{"compound": "tetragonal Li2PbNb2O7", "space_group": "No. 139", "method": "MACE-MPA-0 (machine-learned potential)", "mean atomic volume [Å³/atom]": 12.5}
{"compound": "rhombohedral BiSb", "space_group": "No. 160", "method": "PET-MAD-S 1.6 (machine-learned potential)", "mean atomic volume [Å³/atom]": 34.3}
{"compound": "YInAlN3", "space_group": "P-3m1", "system": "P-3m1 order with 0% unlike pairs", "method": "PBE0", "remark": "doubtful: it includes the strain energy of another functional's geometry", "energy relative to the P3m1 ordering [meV per atom]": -1.619}
{"compound": "Ga5ScN6", "space_group": "R3", "method": "r2SCAN", "Debye temperature from elastic constants [K]": 584.0}
{"compound": "tetragonal In", "space_group": "No. 141", "method": "PBEsol", "remark": "doubtful", "mean atomic volume [Å³/atom]": 26.2, "lab value": "In (I4/mmm): volume = 26.14 Å³/atom (diffraction)"}
{"compound": "Li4Mg", "space_group": "C2/m", "method": "rSCAN", "DOS within ~0.2 eV of EF [states/eV per atom]": 0.466}
{"compound": "cubic perovskite BaGeO3", "space_group": "Pm-3m", "method": "PBE+D3(BJ)", "remark": "doubtful: it includes the strain energy of another functional's geometry", "E_f [eV atom⁻¹]": -2.17}
{"compound": "rhombohedral KYS2", "space_group": "No. 166", "method": "rSCAN", "calculated lowest direct bandgap [eV]": 3.427}
{"compound": "CuMnSb", "space_group": "I-4m2", "system": "+3% uniaxial strain along [110]", "method": "PBEsol", "net magnetic moment μ [μB/atom]": 0.00}
{"compound": "tetragonal Hg2STe", "space_group": "No. 115", "system": "ε_biax = -1% in the (001) plane", "method": "MACE-MPA-0 (machine-learned potential)", "mean atomic volume [Å³/atom]": 31.8}
{"compound": "tetragonal BaTi2HfO6", "space_group": "No. 123", "system": "pressure: 8 GPa", "method": "r2SCAN", "mean atomic volume [Å³/atom]": 11.4}
{"compound": "tetragonal ZrNi4As2", "space_group": "No. 136", "system": "ε_biax = +2% in the (001) plane", "method": "PET-MAD-S 1.6 (machine-learned potential)", "E_strain [meV per atom]": 6.266, "half-trace of the in-plane stress tensor (compression negative) [GPa]": 3.693}
{"compound": "orthorhombic WMoO6", "space_group": "No. 38", "system": "+3.38% shear deformation between [010] and [001]", "method": "vdW-DF-C09", "E_strain [meV per atom]": 2.941, "shear stress [GPa]": 1.946}
{"compound": "Cd3HgS4", "space_group": "P-43m", "method": "Stillinger-Weber (force field)", "Voigt–Reuss–Hill shear modulus [GPa]": 36.84, "aggregate Young's modulus Y (VRH) [GPa]": 92.44, "C11 [GPa]": 103.2, "C12 [GPa]": 42.67, "C44 [GPa]": 42.00, "Voigt-Reuss-Hill Poisson ratio ν_VRH": 0.255}
{"compound": "ahrensite (Fe2SiO4)", "system": "lattice fixed to that of Co2SiO4", "method": "PBE", "net magnetic moment μ [μB/atom]": 1.14}
{"compound": "CrCdSTe", "space_group": "P3m1", "system": "+0.5% uniaxial strain along [1-100]", "method": "PBEsol", "mean atomic volume [Å³/atom]": 21.1}